{"compound": "Ir4Pt4Cu3Ni3", "space_group": "P1, triclinic", "method": "DFT-r2SCAN", "density [g/cm³]": 17.09, "mean distance to the nearest neighbour [Å]": 2.572, "lattice constant a [Å]": 5.407, "lattice constant b [Å]": 5.824, "lattice constant c [Å]": 7.013, "mean distance from Cu to its 12 nearest neighbours [Å]": 2.650}
{"compound": "La2CoNiO6", "space_group": "R-3", "system": "(11-20) surface, 5.4 Å film", "method": "DFT-r2SCAN", "work function [eV]": 5.01}
{"compound": "Cu3Sn", "space_group": "Pm-3m", "system": "(111) surface, 11.0 Å film", "method": "DFT-PBEsol", "work function [eV]": 4.55}
{"compound": "In5Al3N8", "space_group": "Pm, monoclinic", "system": "neutral indium vacancy defect (VIn) (site 2 of 4), 32-atom cell, μi = μi(pure element)", "method": "DFT (LDA)", "remark": "doubtful: it includes the strain energy of another functional's geometry", "formation energy [eV]": 6.68}
{"compound": "InGaAl2N4", "space_group": "I-4, tetragonal", "method": "HSE06@PBE", "calculated widest gap near the Fermi level [eV]": 3.304, "calculated gap between filled and empty levels [eV]": 3.304}
{"compound": "Pb4CdSTe4", "space_group": "R-3m, rhombohedral", "method": "HSE12", "calculated band gap [eV]": 1.01}
{"compound": "KRbGeI4", "space_group": "Cmcm, orthorhombic", "method": "PET-MAD-S 1.6+D3(BJ) (machine-learned potential)", "volume [Å³ per atom]": 43.0}
{"compound": "HfPt9Zn2", "space_group": "P4/mmm, tetragonal", "system": "neutral platinum vacancy defect (VPt) (site 4 of 4), 24-atom cell, μi = μi(pure element)", "method": "DFT-HSE06", "remark": "doubtful: it includes the strain energy of another functional's geometry", "formation energy [eV]": 1.90}
{"compound": "CaMg3", "space_group": "P6_3/mmc, hexagonal", "system": "(10-11) surface plane, 15.7 Å thick film", "method": "DFT-HSE06", "density of states within about 0.2 eV of the Fermi level [states/eV per atom]": 0.529}
{"compound": "beta′-Mg9Si5", "system": "gold dopant on a silicon site (AuSi) (site 3 of 3), 1 out of 10", "method": "r2SCAN+rVV10", "density of states within about 0.4 eV of the Fermi level [states/eV per atom]": 0.224}
{"compound": "Sr2CaWO6", "space_group": "P21/c", "method": "DFT-r2SCAN", "lattice constant a [Å]": 5.761, "lattice constant b [Å]": 5.875, "lattice constant c [Å]": 10.00, "measured": "a = 5.77, b = 5.854 Å (powder X-ray diffraction, on the paper's own axes)"}
{"compound": "TiNbMo", "space_group": "P3m1, trigonal", "system": "(11-20) surface plane, 4.5 Å thick film", "method": "HSE03+SOC", "density of states within about 0.2 eV of the Fermi level [states/eV per atom]": 1.251}
{"compound": "TiCuAl", "space_group": "P-6m2, hexagonal", "system": "(11-20) surface plane, 4.2 Å thick film", "method": "DFT-r2SCAN", "surface energy [J/m²]": 1.90}
{"compound": "BaO", "system": "(10-10)-oriented slab, ≈8-Å-thick layer", "method": "DFT-r2SCAN", "calculated band gap [eV]": 2.10}
{"compound": "TiSnTaSe6", "space_group": "P3m1, trigonal", "system": "phosphorus dopant on a selenium site (PSe) (site 6 of 6), 1 out of 24", "method": "TASK", "density of states within about 0.4 eV of the Fermi level [states/eV per atom]": 0.286}
{"compound": "Ru2Co5Ni3", "space_group": "P3m1", "method": "WC", "density of states within about 0.4 eV of the Fermi level [states/eV per atom]": 1.210, "spin polarisation near the Fermi level [%]": -30.33, "largest spin moment on one atom [μB]": 1.746}